Computed values

With HSE06 hybrid DFT, we obtain for Au_Zn in cubic MgTl2ZnF6 (space group Fm-3m, no. 225) (1/4 substitution) a computed largest eigenvalue gap in the neighborhood of the Fermi level of 2.382 eV, a computed E_gap (HOMO-LUMO) of 2.141 eV, a total spin moment per cell of 1 μ_B and a highest spin magnetic moment among all atomic sites of 0.744 μ_B. When undoped AgInS2 (chalcopyrite, I-42d) is measured, the band gap is 1.9 eV (direct, at unspecified low temperature, electroreflectance). With HLE17, we obtain for As_In in chalcopyrite AgInS2 (space group I-42d, no. 122) (1/10 substitution) a computed largest eigenvalue gap in the neighborhood of the Fermi level of 1.353 eV and a computed E_gap (HOMO-LUMO) of 1.353 eV. With optB88-vdW, we obtain for Hf substituting for Ti in Zr2TiSiO8 (space group Cmm2) (1 in 4) a computed largest eigenvalue gap in the neighborhood of the Fermi level of 2.339 eV and a computed E_gap (HOMO-LUMO) of 2.339 eV. In the lab, undoped AgAlTe2 (I-42d) shows a band gap of 2.27 eV (300 K, room-temperature measurement quoted from Tell et al.). With HSE06 hybrid DFT, we obtain for Cd substituting for Al in AgAlTe2 (space group I-42d) (1 in 8) a computed largest eigenvalue gap in the neighborhood of the Fermi level of 1.975 eV and a computed E_gap (HOMO-LUMO) of 0.000 eV.